Simulation summary

[r2SCAN+rVV10] RhBi6 (space group R-3m): bulk modulus = 34 GPa
[r²SCAN] Fe4CoAs4 (space group I4/m): bulk modulus = 78 GPa
[r²SCAN] CaNi3Al2 (space group P4/nmm): bulk modulus = 47 GPa
[r²SCAN] Zr6RuSb2 (space group P-62m): bulk modulus = 122 GPa
[r²SCAN] Pd2VO6 (space group P42/mnm): bulk modulus = 233 GPa
[r2SCAN+rVV10] HgInAsSe (space group R3m): bulk modulus = 56 GPa
[r2SCAN+U] NiCoO2 (space group R-3m): bulk modulus = 204 GPa
[r2SCAN+rVV10] CsY3Hf2Zr2N8 (space group R-3m): bulk modulus = 173 GPa
[LDA] LaSbTe (space group P4/nmm): bulk modulus = 65 GPa
[r2SCAN+D4] Bi3SbTe6 (space group R-3m): bulk modulus = 27 GPa
[r²SCAN] Th5Pd2Au (space group I4/mcm): bulk modulus = 89 GPa
[r2SCAN+rVV10] Tl4Al2SiTe2S5 (space group P-1): bulk modulus = 18 GPa
[r²SCAN] BaIr2 (space group P4132): bulk modulus = 105 GPa
[r2SCAN+rVV10] Na2Pb5Cl12 (space group C2/m): bulk modulus = 33 GPa
[r²SCAN] Fe2AlB2 (space group Pbam): bulk modulus = 246 GPa [measured: Fe2AlB2 (Cmmm): bulk modulus = 162.4 GPa (298 K, mechanical resonance)]
[r²SCAN] LiAgAu2Ti2O6 (space group Cmcm): bulk modulus = 130 GPa
[r2SCAN+rVV10] RbFeSe2 (space group C2/c): bulk modulus = 20 GPa
[r²SCAN] GaAl7O12 (space group R-3): bulk modulus = 254 GPa
[r2SCAN+rVV10] CdInSbTe (space group Pmn21): bulk modulus = 44 GPa
[r2SCAN+U] double perovskite Ca2FeTaO6: bulk modulus = 177 GPa
[r²SCAN] Sc3Zr6C8 (space group P1): bulk modulus = 174 GPa
[r²SCAN] Rb4BaCaH8 (space group Pmna): bulk modulus = 16 GPa
[r²SCAN] α-ThNi2P2: bulk modulus = 152 GPa
[r²SCAN] MnSiAsSe (space group I4/m): bulk modulus = 20 GPa
[r2SCAN+rVV10] LaSiTe3 (space group P21/c): bulk modulus = 39 GPa
[r2SCAN+rVV10] Ba2BeAlO3N (space group C2/m): bulk modulus = 104 GPa
[r²SCAN] Sc9V6C14 (space group C2/m): bulk modulus = 185 GPa
[r²SCAN] ZnS (space group Pa-3): bulk modulus = 74 GPa [measured: ZnS (phase not stated): bulk modulus = 80.41 GPa (273 K)]
[r2SCAN+rVV10] BaHgTe2 (space group Pca21): bulk modulus = 19 GPa
[r²SCAN] TcBe3 (space group P63/mmc): bulk modulus = 172 GPa
[r²SCAN] CaPbCu6Al8O24 (space group Pm-3): bulk modulus = 225 GPa
[r2SCAN+rVV10] MgInSi2Te6 (space group R3): bulk modulus = 25 GPa